Formula  Symmetry  Case  experiment  Method  Remark  Result
AgF<sub>2</sub>H  P6<sub>3</sub>/mmc, #194  -  -  MACE-MPA-0 (machine-learned potential)  -  volume 15.2 Å³ per atom
3R-tungsten(IV) sulfide  R3m, #160  +3.6% uniaxial strain along [11-20], other dimensions held  unstrained WS2 (3R, R3m): optical gap = 2.07 eV  r2SCAN+D3(BJ)  -  calculated band gap 0.87 eV
NaAgGa<sub>2</sub>Te<sub>4</sub>  I-4, #82  -0.75% biaxial strain in the (001) plane  -  r2SCAN meta-GGA  -  volume 32.3 Å³ per atom
cubic tricopper nitride  -  +1.5% uniaxial strain along [111]  unstrained Cu3N (Pm-3m): band gap = 1.75 eV  DFT (PBEsol)  doubtful: the gap is so narrow that the bands may be crossed or inverted  calculated band gap 0.05 eV
ScIn<sub>2</sub>AlN<sub>4</sub>  Cmmm, #65  -1% uniaxial strain along [001]  -  revTPSS  -  calculated smallest direct gap 1.080 eV
1T-stannic selenide  -  -  thermal conductivity = 0.9 W/(m K) (single crystal, along c, 300 K, laser flash), thermal conductivity = 6.9 W/(m K) (single crystal, in the basal plane, 300 K, laser flash)  r2SCAN+D3(BJ)  -  lowest optical phonon at the zone centre (negative if imaginary) 122.7 cm⁻¹; mean lattice thermal conductivity at 300 K 6.986 W/(m K); lattice thermal conductivity across the c axis at 300 K 9.746 W/(m K); mean lattice thermal conductivity at 300 K with a single isotope of each element 7.118 W/(m K)
Fe3PdN  Pm-3m  -  -  rVV10  -  net magnetic moment 1.63 μB per atom
BaSrAu  P2/m  -  -  rVV10  -  density of states within about 0.4 eV of the Fermi level 0.830 states/eV per atom
CuPt-ordered In<sub>0.5</sub>Ga<sub>0.5</sub>As  -  -  In0.5Ga0.5As (alloy, F-43m): thermal conductivity = 0.05 W/(cm K) (polycrystal, lattice part, minimum of the alloy series)  r2SCAN meta-GGA  -  lowest optical phonon at the zone centre (negative if imaginary) 52.36 cm⁻¹; mean lattice thermal conductivity at 300 K 19.50 W/(m K); lattice thermal conductivity across the c axis at 300 K 20.27 W/(m K); lattice thermal conductivity along the c axis at 300 K 17.98 W/(m K); mean lattice thermal conductivity at 300 K with a single isotope of each element 19.64 W/(m K)
VRu<sub>5</sub>  Cmmm, #65  -  -  HSE06 hybrid DFT  -  calculated band gap 0.00 eV
silver zinc phosphate  I-4, #82  +0.8% biaxial strain in the (001) plane  -  PBEsol+U  -  energy relative to the unstrained cell 0.292 meV/atom; mean in-plane stress, positive in tension 0.422 GPa
In4AlAs3Sb2  R3m  +0.75% biaxial strain in the (0001) plane  -  r2SCAN meta-GGA  -  strain normal to the (0001) plane -0.422 %
CuSnBiTe  R3m, #160  -  -  HSE12s  -  volume 31.8 Å³ per atom
rhombohedral KRb2TlCl6  R-3  -  -  WC  -  calculated smallest direct gap 2.437 eV
MgCdHgZnSe<sub>4</sub>  Pm, #6  -  -  r2SCAN meta-GGA  -  formation energy -0.82 eV per atom
rutile hafnium(IV) oxide  P4<sub>2</sub>/mnm, #136  -  -  DFT (PBEsol)  -  highest zone-centre vibration of the computed cell 787.3 cm⁻¹
Zr<sub>3</sub>NiPdCuAl<sub>3</sub>  P-6, #174  -  -  DFT (PBEsol)  -  volume 16.4 Å³ per atom
ordered InP<sub>0.2</sub>As<sub>0.8</sub>  R3m, #160  -  InP0.2As0.8 (alloy, F-43m): thermal conductivity = 0.15 W/(cm K) (polycrystal, 300 K, melt-grown)  DFT (PBEsol)  -  lowest optical phonon at the zone centre (negative if imaginary) 31.19 cm⁻¹; mean lattice thermal conductivity at 300 K 20.09 W/(m K); lattice thermal conductivity across the c axis at 300 K 21.02 W/(m K); mean lattice thermal conductivity at 300 K with a single isotope of each element 20.12 W/(m K)
Ba<sub>3</sub>Hg<sub>2</sub>Cd<sub>2</sub>As<sub>4</sub>  P-3m1, #164  -  -  HSE06 hybrid DFT  -  calculated band gap 0.00 eV
SrMn2Sb2  P-3m1  -  -  DFT (PBEsol)  not the ground state  net magnetic moment 1.34 μB per atom
PtTiTe<sub>3</sub>S  P3m1, #156  -  -  r2SCAN+D3(BJ)  -  net magnetic moment 0.03 μB per atom
Ca<sub>3</sub>MgPSbI<sub>2</sub>  Pm, #6  -  -  r2SCAN meta-GGA  -  volume 31.6 Å³ per atom
Pt<sub>4</sub>ZrS<sub>5</sub>Se<sub>5</sub>  P3m1, #156  -  -  HSE06+D3(BJ)  doubtful: it includes the strain energy of another functional's geometry  formation energy -0.71 eV per atom
orthorhombic Hg4SSeTe2  Amm2, no. 38  -  -  HSE06 hybrid DFT  -  volume 31.4 Å³ per atom